orthorhombic Pb2Ge3C (#44) was studied in AM05, where its volume equals 23.8 Å³/atom.
Within HSE06, In3AlSb4 (Amm2) is found to have a calculated smallest direct gap of 0.684 eV.
Within r2SCAN+rVV10, orthorhombic Ti4Mo3Ir (#47) is found to have a density of states within about 0.2 eV of the Fermi level of 1.098 states/eV per atom.
K2Bi2O5 (P1) was studied in MACE-MPA-0 (machine-learned potential), where its formation energy equals -1.40 eV/atom.
Within MACE-MPA-0 (machine-learned potential), SrCaBr2 (R-3m) is found to have a formation energy of -1.49 eV/atom.
Rb2CsKAg4S4 (C2/m) was studied in GGA-PBEsol, where its calculated band gap equals 0.31 eV.
Within DD-RSH-CAM, tetragonal ordered Mg0.5Zn0.5Se (#115) is found to have a calculated smallest direct gap of 3.430 eV.
c-trizirconium tetranitride (+2% biaxial strain parallel to (001)) was studied in PET-OMat-S (machine-learned potential) (remark: without LO-TO splitting), where its highest zone-center phonon frequency equals 632 cm-1.
Within optB88-vdW+U, 3R-zinc thioindate is found to have a calculated smallest direct gap of 0.320 eV. Experiment gives it a band gap of 2.86 eV (single crystal, optical absorption at room temperature).
Within r²SCAN, rhombohedral Ag6N2O6SeS (#146) is found to have a volume of 14.5 Å³/atom.
rhombohedral Hg4MgS4Se (#160) was studied in MACE-MPA-0 (machine-learned potential), where its bulk modulus equals 48 GPa.
Within r²SCAN, hexagonal YAuIn (#189) is found to have a lowest optical phonon at the zone centre (negative if imaginary) of 66.13 cm⁻¹.
Within r2SCAN0, NiAs-type magnesium monoxide is found to have a calculated band gap of 7.56 eV. In experiments on MgO (rock-salt, Fm-3m), the band gap is 7.8 eV (approximate).
Within PET-OMat-S (machine-learned potential), orthorhombic NbZrCN (#25) is found to have a bulk modulus of 243 GPa.
tetragonal VRuNi2 (#123) was studied in HSE06, where its density of states within about 0.2 eV of the Fermi level equals 0.643 states/eV per atom, its mean Fermi velocity equals 3.480 10⁵ m/s, its shear modulus (Hill average) equals 124.4 GPa, its Young's modulus (Hill average) equals 322.5 GPa, its elastic constant C11 equals 374.9 GPa and its elastic constant C12 equals 245.9 GPa.
Within r²SCAN, wurtzite GaN (P63mc) (+2% biaxial strain in the (11-20) plane) is found to have a long-wavelength refractive index (mean over directions) of 2.363. Measurements on unstrained GaN (hexagonal, P63mc) find a refractive index of 2.33 (at 1240 nm, at 1 eV).
monoclinic zinc molybdenum oxide (ZnMoO4) (#13) (+1.5% uniaxial strain parallel to [001]) was studied in HSE06, where its calculated band gap equals 3.75 eV. In experiments on unstrained ZnMoO4 (wolframite, P2/c), the band gap is 3.22 eV.
Cu2SnS2Se (Imm2) was studied in r²SCAN, where its density equals 5.123 g/cm³, its mean distance to the nearest neighbour equals 2.345 Å, its lattice constant a equals 3.942 Å, its lattice constant b equals 11.67 Å, its lattice constant c equals 5.477 Å and its mean distance from the Sn site to its 4 nearest neighbours equals 2.519 Å.
Within LAK, cubic TaNiSi (#216) is found to have a density of states within about 0.2 eV of the Fermi level of 0.659 states/eV per atom and a mean Fermi velocity of 4.056 10⁵ m/s.
Within LDA, Cd4SSe2Te (Amm2) is found to have a formation energy of -0.50 eV/atom.
tetragonal aluminum orthoniobate (AlNbO4) (#119) was studied in GGA-PBEsol, where its static dielectric constant equals 22.5. Experimentally, AlNbO4 (C2/m) has a static permittivity of 12 (ceramic, microwave frequency).
Within LDA, tetragonal GaPSe4 (#112) is found to have a hole mass (harmonic mean over directions) of 0.995 m_e.
cubic NbIr3 (#221) was studied in SCAN, where its density of states within about 0.2 eV of the Fermi level equals 0.283 states/eV per atom and its mean Fermi velocity equals 7.034 10⁵ m/s.
Within r2SCAN+D4, InGaO3 II (remark: without LO-TO splitting) is found to have a highest zone-center phonon frequency of 681 cm-1.
Within GGA-PBEsol, Hf2N2Te (Immm) is found to have a density of 9.008 g/cm³, a mean distance to the nearest neighbour of 2.293 Å, a lattice constant a of 3.681 Å, a lattice constant b of 4.101 Å, a lattice constant c of 12.52 Å and a mean distance from the Te site to its 4 nearest neighbours of 2.948 Å.
Within GGA-PBEsol, tetragonal ordered In0.6Al0.4N (#119) (remark: without LO-TO splitting) is found to have a highest zone-center phonon frequency of 684 cm-1.
Within LDA, K2NiF4-type calcium orthosilicate (#139) (+3% biaxial strain parallel to (100)) is found to have a calculated band gap of 4.12 eV.
monoclinic Rb2AgTlI4 (#10) (with the lattice vectors of Rb2KTlI4) was studied in GGA-PBEsol, where its lowest optical phonon at the zone centre (negative if imaginary) equals -42.17 cm⁻¹.
BaAu2SiTe3Se (P1) (+1.6% uniaxial strain along [100], other dimensions held) was studied in GW (G0W0@HSE06), where its calculated smallest direct gap equals 1.734 eV.
rhombohedral Ba3Bi2 (#148) was studied in r2SCAN+D4, where its calculated band gap equals 0.19 eV.
Within r2SCAN+rVV10, rhombohedral Pb4ZnS4Se (#160) is found to have a volume of 30.9 Å³/atom.
Within PET-OMAD-S (machine-learned potential), orthorhombic Pd4Al3 (#71) is found to have a shear modulus (Hill average) of 44.87 GPa, a Young's modulus (Hill average) of 122.5 GPa, a highest zone-centre vibration of the computed cell of 347.1 cm⁻¹, a Poisson's ratio (Hill average) of 0.366, a longitudinal speed of sound in a polycrystal of 5.046 km/s and a transverse speed of sound in a polycrystal of 2.322 km/s.